First-principles data

We ran GGA-PBEsol on the monoclinic TaVH (010) surface (space group #8) (d_slab = 4.8 Å) and found that its surface formation energy is 2.85 J m-2.
We ran SCAN on orthorhombic indium(II) selenide (space group #58) (remark: doubtful: it includes the strain energy of another functional's geometry) and found that its ΔEf is -0.58 eV per atom. As measured, InSe (R3m) has a formation enthalpy of -118 kJ/mol (powder, 298 K, standard enthalpy from Barin's thermochemical tables).